Computed values

Task: estimate the PBEsol result for Zr2Pd2Cu2GaAl (P-4m2, No. 115).
Answer: computed band gap 0.0 eV

Task: estimate the HSE06 result for the Sc4GeTe4 (110) surface (C2/m, No. 12) (15.1 Å thick layer).
Answer: computed band gap 0.5 eV

Experimentally, bulk BaZrN2 (P4/nmm) has a band gap of 1.97 eV (polycrystal, optical absorption edge).
Q: What does HSE06 give for the BaZrN2 (100) surface (P4/nmm, No. 129) (8.3 Å thick layer)?
A: The computed band gap is 2.1 eV.

Q: What does LDA give for Ta2IrCo2 (P4/mbm, No. 127)?
A: The computed band gap is 0.0 eV.

When bulk V2O3 (C2/c) is measured, the band gap is 0.6 eV (at an unstated temperature).
Task: estimate the PBEsol+SOC result for the corundum-type vanadium trioxide (10-11) surface (R-3c, No. 167) (6.0 Å thick layer).
Answer: computed band gap 0.0 eV

Q: What does HSE06 give for BaLa2SnO6 (P21/c, No. 14)?
A: The computed band gap is 5.1 eV.

Task: estimate the PBEsol result for the (001) surface of CaInF6 (Fm-3m) (8.6 Å film).
Answer: computed band gap 0.0 eV

Q: What does PBEsol give for the (001) surface of NbGe (P213) (7.6 Å film)?
A: The computed band gap is 0.0 eV.

Q: What does LDA give for the Ba3Ca (11-20) surface (P-6m2, No. 187) (8.4 Å thick layer)?
A: The computed band gap is 0.0 eV.

Task: estimate the HSE12s result for a (100) film of HfVGa (about 9 Å thick (on the ordered crystal's own axes), with In for the outermost Ga).
Answer: computed band gap 0.0 eV

Task: estimate the PBEsol result for the YNi2Cu (11-20) surface (R-3m, No. 166) (4.0 Å thick layer).
Answer: computed band gap 0.0 eV

Task: estimate the HISS result for a thin (100)-oriented layer of Zr2Ge (roughly 10 Å in thickness, outermost Zr sites occupied by Sc).
Answer: computed band gap 0.0 eV

Task: estimate the HSE06 result for the (001) surface of AmI2 (P21/c) (7.6 Å film).
Answer: computed band gap 1.7 eV

Task: estimate the r2SCAN+SOC result for Hg3ZnSe4 (I-42m, No. 121).
Answer: computed band gap 0.0 eV

Q: What does HSE06 give for ScAsTe (P4/nmm)?
A: The computed band gap is 0.0 eV.

Task: estimate the HSE06 result for the AuNiSb (110) surface (F-43m, No. 216) (10.6 Å thick layer).
Answer: computed band gap 0.0 eV

Q: What does HSE06 give for Sr2Ag (Pnma, No. 62)?
A: The computed band gap is 0.0 eV.

Task: estimate the BLYP result for Ag2AsSe3 (Imm2).
Answer: computed band gap 0.0 eV

Experimentally, bulk TaRh (phase not stated) has a band gap of 0 eV (a metal, no gap).
Q: What does r²SCAN give for the TaRh (001) surface (Pmma, No. 51) (9.6 Å thick layer)?
A: The computed band gap is 0.0 eV.

When CaSiN2 (Pbca) is measured, the optical gap is 4.5 eV (at an unstated temperature, by diffuse reflectance).
Q: What does r2SCAN+D3(BJ)-ATM give for calcium silicon nitride (CaSiN2) (I-42d, No. 122)?
A: The computed band gap is 4.5 eV.

Q: What does PBEsol+DMFT give for the C14 HfFe2 (10-10) surface (P63/mmc, No. 194) (8.4 Å thick layer)?
A: The computed band gap is 0.0 eV.

As measured, BeGeN2 (Pmc21) has a band gap of 4.9 eV (powder, diffuse reflectance).
Task: estimate the r2SCAN+rVV10 result for BeGeN2 (Pna21).
Answer: computed band gap 4.1 eV

Task: estimate the rev-vdW-DF2 result for a thin (001)-oriented layer of Mg2Sc2Zr (thickness ≈ 11 Å, indices referred to the ordered cell, Hg substituted for the outermost Mg).
Answer: computed band gap 0.0 eV

Task: estimate the r²SCAN result for Ti3Co4Ag (C2/m, No. 12).
Answer: computed band gap 0.0 eV